DFT results

formula; symmetry; case; method; remark; result; observed
Bi6PuO12; R-3; pH: 7; a Pourbaix diagram (r2SCAN, with tabulated energies of ions and oxides); -; "ΔG_pbx (pH 7, 1.23 V) 0.03 eV/atom; fraction of non-O, non-H atoms dissolved or released as gas at pH 7 and 1.23 V 0.00 %; Pilling–Bedworth ratio for the O-containing solids formed at pH 7 and 1.23 V 1.0"; -
Ag2CdGeTeSe3; P1; -; r2SCAN+rVV10; -; atomic volume 27 Å3/atom; -
tetragonal Al4MnSc; I4/mmm, No. 139; -; DFT (r2SCAN); -; "shear modulus 82 GPa; Young's modulus 190 GPa"; -
rhombohedral Ga4Co; R-3m, No. 166; -; r2SCAN+rVV10; -; magnetic moment per atom 0.0 μB/atom; -
hexagonal Hf2GeN; P6_3/mmc, No. 194; -; DFT (PBEsol); -; atomic volume 15 Å3/atom; -
cubic Ir3Fe13; Pm-3m, No. 221; -; DFT (r2SCAN); -; "calculated density 10.86 g/cm^3; decomposition energy ΔE_d (compound minus competing phases) 0 meV/atom; atomisation energy per atom 5.26 eV/atom; D(E_F) 0.36 per eV per atom"; -
tetragonal lithium indium oxide; -; (100) surface plane; DFT (r2SCAN); -; surface energy per unit area 0.9 J m-2; -
monoclinic In5Pd2Sc4; P2/m, No. 10; -; DFT (r2SCAN); -; "calculated density 6.84 g/cm^3; decomposition energy ΔE_d (compound minus competing phases) 34 meV/atom; atomisation energy per atom 3.96 eV/atom; D(E_F) 0.58 per eV per atom"; -
GdBiS3; R3c; (11-20) surface; band alignment (HSE06, as a correction to r2SCAN+rVV10); a learned potential puts a cut that couldn't be used 0.19 J/m² lower; "minimum band offset relative to GaAs (HSE06) 0.37 eV; HSE06 valence band offset (hole barrier) from GaAs at the most stable surface 0.56 eV; conduction-band discontinuity with respect to GaAs (HSE06 hybrid functional, lowest-energy surface) 0.37 eV"; -
orthorhombic Hg5Lu; Cmmm, No. 65; -; DFT (r2SCAN); -; magnetic moment per atom 0.0 μB/atom; -
tetragonal AgLuS2; I4_1/amd, No. 141; (101) surface plane; r2SCAN+rVV10; -; surface energy per unit area 0.6 J m-2; -
tetragonal In3Cd2Ag3Se8; P-4, No. 81; -; r2SCAN+rVV10; -; atomic volume 28 Å3/atom; -
rhombohedral BaSnB2O6; R-3, No. 148; (01-12) surface plane; DFT (r2SCAN); -; surface energy per unit area 0.8 J m-2; -
monoclinic Ti3Sc2Ge4; P2_1/c, No. 14; -; DFT (r2SCAN); -; "shear modulus 78 GPa; Young's modulus 189 GPa"; -
hexagonal GaZnGd; P6_3/mmc, No. 194; -; DFT (r2SCAN); -; atomic volume 20 Å3/atom; -
monoclinic Ti5ThMg4O16; Cm, No. 8; (111) surface plane; DFT (r2SCAN); -; surface energy per unit area 0.9 J m-2; -
triclinic ScLu7Gd8O24; P-1, No. 2; -; DFT (r2SCAN); -; computed bandgap energy 4.3 eV; -
chalcopyrite cadmium tin phosphide; I-42d, No. 122; -; QSGW with the vertex; -; "E_g (QSGW with vertex corrections) 1.20 eV; minimum direct band gap from QSGW with vertex corrections 1.20 eV"; band gap 1.17 eV (chalcopyrite, direct, lowest interband transition A), band gap 1.14 eV
Zr6ON2; Pnnm; -; DFT (r2SCAN); -; magnetic moment per atom 0.0 μB/atom; -
triclinic Ga31YO48; P1, No. 1; -; r2SCANh; -; computed bandgap energy 4.2 eV; -
tetragonal Zn2CdMgS4; I-42m, No. 121; -; DFT (r2SCAN); -; enthalpy of formation -1.1 eV/atom; -
orthorhombic Sn3La5Ca; Pnma, No. 62; -; DFT (r2SCAN); -; "maximum atomic magnetic moment μ_max 0.46 μ_B; μ_0M_s 0.18 T; absolute spin polarisation at the Fermi level 89 %; energy change from FM to the most stable non-FM ordering 11 meV per magnetic atom"; -
orthorhombic HgHf2N; Cmcm, No. 63; -; DFT (r2SCAN); -; "degree of elongation of the equilibrium particle shape 1.05; flatness of the Wulff polyhedron 1.432; Wulff area fraction of the main facet family 32 %; average surface energy of the equilibrium crystal shape 1.48 J m-2; formation energy of a 5-nanometer particle -0.844 eV/atom; sphericity of the Wulff shape 0.90"; -
HfSnTe4; Cmc21; -; hybrid DFT (HSE06); -; computed bandgap energy 0.5 eV; -